Computed values

formula, space group, system, observed, functional, computed energy gap [eV]
Hf2Pt2ZnHg, C2/m, -0.8% biaxial strain in the (001) plane, -, optB86b-vdW, 0.00
CsIrO₂, #166, -, -, mBJ, 1.87
6H-zinc monosulfide, #186, -, band gap 3.84 eV (6H), HSE06, 3.31
Ca₂SbN₃, #15, -, -, HSEsol, 2.54
WSn, #191, in the VSn lattice, -, HSE06, 0.00
Sc2NiBi, Amm2, -, -, PBEsol, 0.00
CaMgPd₂Si₂, #164, -, -, HSE06, 0.00
ordered Sc₀.₂₅Al₀.₇₅N, #38, under biaxial strain of -1% in the (010) plane, -, HSE06, 4.19
FeSi, Pm-3m, -, "FeSi (cubic B20, P213): band gap 0.07 eV (single crystal, infrared reflectivity)", MS-PBEl, 0.00
HfAuSn, #216, -, -, HISS+SOC, 0.00
AgF₂H, #194, under +4.5% shear between [11̄00] and [0001], -, HSE06, 3.60
YMgB₄, #191, 1/1 superlattice, -, LDA, 0.00
PbCd₄Te₂Se₃, #8, -, -, PBEsol, 1.26
bismuth tungsten oxide, #41, external pressure of 2 GPa, -, DD-PBE0+SOC, 3.26
SrLaAg₂Sn₂, #164, -, -, HSE06, 0.00
ordered Ba₂Zn₀.₅Cd₀.₅, #10, -, -, HSE06, 0.00